Calculated properties

| Formula | Symmetry | System | Method | Remark | Volume [Å³ per atom] | measured |
|---|---|---|---|---|---|---|
| LiCo2OF3 | #160 | - | PBE+U | - | 11.3 | - |
| wurtzite AlN | P63mc | +1.2% biaxial strain in the (0001) plane | MEAM (force field) | - | 10.6 | unstrained AlN (P63mc): volume 10.43 Å³/atom (diffraction) |
| Th2Pd | I4/mcm | - | PET-OMat-S (machine-learned potential) | - | 26.8 | volume 26.55 Å³/atom (diffraction) |
| Lu2TiAlO6 | #87 | - | MACE-MPA-0 (machine-learned potential) | - | 10.6 | - |
| ordered ZnS0.1Se0.8Te0.1 | #8 | -1% biaxial strain parallel to (001) | Stillinger-Weber (force field) | - | 22.8 | - |
| ordered NiSi0.25Ge0.75 | #6 | +1% biaxial strain parallel to (001) | PET-OMAD-S (machine-learned potential) | - | 12.9 | - |
| cubic double perovskite Sr2ZnMoO6 | - | uniaxial [001] strain of +1% | LDA | - | 11.9 | unstrained Sr2ZnMoO6 (I4/m): volume 12.46 Å³/atom (diffraction) |
| MgCo3Ni3Sn6 | Cmm2 | +0.8% biaxial strain in the (001) plane | PET-OMat-S (machine-learned potential) | - | 16.7 | - |
| Pt3Cu | #47 | - | LDA | - | 14.0 | - |
| MnCuB8 | #12 | - | PET-OMat-S (machine-learned potential) | - | 7.8 | - |
| MnNbCl6 | #162 | - | rev-vdW-DF2 | - | 24.4 | - |
| HfNb4N5 | Immm | at 5 GPa | PBEsol | - | 10.5 | - |
| TaGe | #216 | - | LDA | - | 23.5 | - |
| Hf2Zr3VN6 | #5 | - | r2SCAN | - | 11.4 | - |
| CdGa2S4 | #227 | uniaxial [001] strain of +2.4% | MACE-MPA-0+D3(BJ) (machine-learned potential) | - | 19.9 | unstrained CdGa2S4 (I-4): volume 22.37 Å³/atom (diffraction) |
| RbZn4As3 | #123 | uniaxial [110] strain of -0.8% | rev-vdW-DF2 | - | 22.8 | unstrained RbZn4As3 (P4/mmm): volume 22.52 Å³/atom (200 K, diffraction) |
| Ca5As3H | #193 | -1% biaxial strain parallel to (0001) | PBEsol | - | 21.8 | - |
| tetragonal ZrO2 | - | - | rigid-ion Morse (force field) | doubtful | 11.0 | volume 11.16 Å³/atom (diffraction) |
| ordered PbS0.6Se0.4 | #166 | +4.5% biaxial strain parallel to (0001) | RPBE | - | 30.4 | - |
| CuGaO2 | P4mm | - | PBE+D3(BJ) | - | 12.3 | CuGaO2 (R-3m): volume 11.32 Å³/atom (diffraction) |
| BaAu4S6 | R-3m | - | LDA | - | 30.8 | - |
| Pb2HfRuO6 | #87 | +1.2% biaxial strain parallel to (110) | PBEsol | - | 13.1 | - |
| B20 OsSi | - | - | r2SCAN | - | 13.5 | volume 13.22 Å³/atom (diffraction) |
| CdHgBr2I2 | P-4m2 | -1% uniaxial strain along [110] | PBE+D3(BJ) | - | 36.7 | - |